Simulation summary

rSCAN predicts that NaAlAsH [P6₃mc] (at 12 GPa) has a computed Eg^dir of 3.284 eV.

DFT (PBEsol) gives Ga₅PAs₃Sb [Imm2] (in the Al₅PAs₃Sb lattice) a computed Eg^dir of 0.202 eV.

r2SCAN+D3(BJ) predicts that BaSrSe₂O₆ [R3̄] has a computed Eg^dir of 5.002 eV.

HISS predicts that K₂SCl₆ [C2/m] has a computed Eg^dir of 3.406 eV.

GW (G₀W₀@r2SCAN) predicts that wurtzite BP [P63mc] (-3.6% uniaxial strain along [0001], other dimensions held) has a computed Eg^dir of 3.522 eV. When BP (F-43m) is measured, the smallest direct gap is 4.25 eV (film, photo- and electroreflectance).

DD-r2SCANH gives Ca₅B₃O₉F [Cm] (ε_[010] = +0.75%, uniaxial) a computed Eg^dir of 8.069 eV.

DFT (r2SCAN) gives Ga3AlPAs3 [R3m] a computed Eg^dir of 1.466 eV.

hybrid DFT (HSE06) predicts that CuAuCdGeS₃Te [P1] (at 4 GPa) (remark: doubtful: two programs disagree under PBEsol) has a computed Eg^dir of 1.198 eV.

MN15 predicts that InGaPAs [Pmm2] has a computed Eg^dir of 2.371 eV.

B1WC predicts that hexagonal GeSb4Te7 [P-3m1] (+1.5% uniaxial strain along [11-20], other dimensions held) has a computed Eg^dir of 0.745 eV.

vdW-DF2 predicts that MgZn4Se5 [I-4m2] (-3% biaxial strain in the (001) plane) has a computed Eg^dir of 0.895 eV.

AM05 gives Ag₂O₃ [Fdd2] (ε_[001] = +1.5%, uniaxial) a computed Eg^dir of 0.678 eV.